1. Ta$_{2}$Mn$_{4}$FeIr intermetallic (Pm): N12 (remark: not the ground state; doubtful: it includes the strain energy of another functional's geometry) E$_{form}$ -0.13 eV atom⁻¹
2. Nb$_{5}$Pt$_{2}$ intermetallic (I4/mmm): DFT (r2SCAN) elastic stiffness c33 289.9 GPa, elastic stiffness c44 38.78 GPa, ν$_{H}$ 0.385, polycrystalline P-wave velocity 4.771 km s⁻¹, transverse wave speed c$_{T}$ in a polycrystalline solid 2.066 km s⁻¹, Θ$_{D}$ (elastic) 268.3 K
3. cesium calcium zinc sulfide (Cs$_{2}$CaZn$_{2}$S$_{4}$) (C2/m), uniaxial strain ∥ [010]: +1%: r2SCAN+D3(BJ)-ATM volume 26.4 A^3/atom
4. scandium tungsten oxide (Sc$_{6}$WO$_{12}$) (R$\bar{3}$), biaxially strained by +1.2% in the (0001) plane: DFT (r2SCAN) (remark: doubtful) hole effective mass m$_{h}$* harmonically averaged over directions 1.092 m0
5. rocksalt tin(II) telluride: hybrid DFT (HSE06) (remark: doubtful: it includes the strain energy of another functional's geometry) E$_{form}$ -0.27 eV atom⁻¹; vs experiment: formation enthalpy -59.4 kJ/mol
6. ZnGeP2 (Aem2): PET-OMat-S (machine-learned potential) E$_{form}$ -0.20 eV atom⁻¹; vs experiment: ZnGeP2 (I-42d): formation enthalpy -96.7 kJ/mol
7. BeCdSiO$_{4}$ (I$\bar{4}$): DFT (r2SCAN) calculated minimum vertical band gap 4.138 eV
8. Ba3ScSn2O9 (P-3m1): DFT (r2SCAN) density of states N(E) averaged over approximately E$_{F}$ ± 0.4 eV 0.614 states/eV per atom
9. nickel antimonide (Ni$_{3}$Sb$_{2}$) (Ibam): DFT (PBEsol) density of states N(E) averaged over approximately E$_{F}$ ± 0.2 eV 0.481 states/eV per atom
10. FeCo$_{9}$Pt$_{2}$ intermetallic (P3m1): DFT (PBEsol) (remark: without LO-TO splitting) ω$_{max}$(Γ) 295 cm^-1
11. barium strontium rhodium hydride (BaSrRhH$_{5}$) (Imm2), uniaxial strain ∥ [100]: +2.4%: DD-PBE0 calculated bandgap 0.91 eV
12. Cu$_{3}$AsS$_{4}$ (P$\bar{4}$3m): SCAN density of states N(E) averaged over approximately E$_{F}$ ± 0.2 eV 0.286 states/eV per atom
13. C$_{7}$H$_{3}$ClN$_{2}$O$_{2}$ (P$\bar{1}$), uniaxial strain ∥ [010]: +0.8%: DD-RSH-CAM calculated minimum vertical band gap 5.800 eV
14. TiCo$_{5}$ intermetallic (Cm), biaxially strained by +1.5% in the (010) plane: DFT (r2SCAN) (remark: doubtful) calculated bandgap 0.00 eV
15. ScTiHf$_{2}$Pd$_{12}$ intermetallic (I4/mmm): DFT (r2SCAN) cell length a 5.598 angstrom, cell parameter along the c axis 15.82 angstrom, density 11.57 g/cc, mean nearest-neighbour distance 2.781 angstrom, shortest Hf–neighbor distance in the first coordination shell 2.794 angstrom, maximum first-shell bond length around hafnium 2.817 angstrom
16. SrRhNiBiSb (P4/nmm): DFT (r2SCAN) density of states N(E) averaged over approximately E$_{F}$ ± 0.2 eV 0.668 states/eV per atom
17. Ta2W3Ti2 (R-3m), on the lattice of Ta2W3Mo2: DFT (r2SCAN) mean nearest-neighbour distance 2.750 angstrom, ⟨d$_{NN}$⟩ (Ti site, 8-fold coordination) 2.772 angstrom
18. potassium titanium telluride (KTiTe$_{2}$) (R3m): TM net magnetic moment μ 0.25 Bohr magnetons per atom
19. AlAsO$_{4}$ (aluminium arsenate) (Cmcm): SevenNet-l3i5 (machine-learned potential) (remark: without LO-TO splitting) ω$_{max}$(Γ) 891 cm^-1
20. C$_{4}$H$_{12}$Si (Pnma), 8 GPa: HSE06+D3 maximum first-shell bond length around carbon 1.085 angstrom, change in cell volume -29.97 %
21. LiHf2N3 (P-3m1): DFT (r2SCAN) hole effective mass m$_{h}$* harmonically averaged over directions 0.770 m0
22. V$_{4}$W$_{5}$ intermetallic (C2/m): PET-OMat-S (machine-learned potential) E$_{form}$ -0.08 eV atom⁻¹
23. Pd$_{2}$GeSe$_{6}$ (C2/m): DFT-LDA density of states N(E) averaged over approximately E$_{F}$ ± 0.2 eV 0.276 states/eV per atom
24. Li$_{2}$ZnSiSe$_{2}$Te$_{2}$ (C2): PBEsol+U (remark: doubtful) electron effective mass m* 0.28 m0
25. FeCdIn$_{5}$ intermetallic (Ama2): optPBE-vdW net magnetic moment μ 0.33 Bohr magnetons per atom
26. Sc$_{6}$Te$_{2}$S (C2/m): DFT (r2SCAN) density of states N(E) averaged over approximately E$_{F}$ ± 0.2 eV 0.705 states/eV per atom
27. CoNi$_{4}$Al$_{5}$ intermetallic (P3m1), biaxially strained by -1.2% in the (0001) plane: DFT (r2SCAN) density of states N(E) averaged over approximately E$_{F}$ ± 0.2 eV 0.567 states/eV per atom, spin polarization around the Fermi energy -24.41 %, maximum spin magnetic moment on a single atom 1.492 Bohr magnetons
28. LiAgCu4Ga2S8 (Amm2), +2% biaxial strain in the (010) plane: DFT (r2SCAN) density of states N(E) averaged over approximately E$_{F}$ ± 0.4 eV 0.647 states/eV per atom, elastic strain energy 4.033 meV atom⁻¹, avg. in-plane stress (+ = tension) 1.761 GPa
29. strontium zirconium nickel antimonide (Sr$_{2}$ZrNi$_{3}$Sb$_{4}$) (P$\bar{4}$m2): HISS density of states N(E) averaged over approximately E$_{F}$ ± 0.2 eV 0.322 states/eV per atom
30. Ta$_{6}$W$_{5}$Nb intermetallic (Immm): DFT (PBEsol) K$_{0}$ 249 GPa
31. V$_{2}$CO (P6$_{3}$/mmc): PET-MAD-S 1.6 (machine-learned potential) (remark: without LO-TO splitting) ω$_{max}$(Γ) 695 cm^-1
32. moganite (silicon dioxide), uniaxial strain ∥ [100]: +1.5%: hybrid DFT (HSE06) calculated minimum vertical band gap 7.922 eV; vs experiment: unstrained SiO2 (P42/mnm): optical gap 8.75 eV (single crystal, 290 K, optical absorption threshold)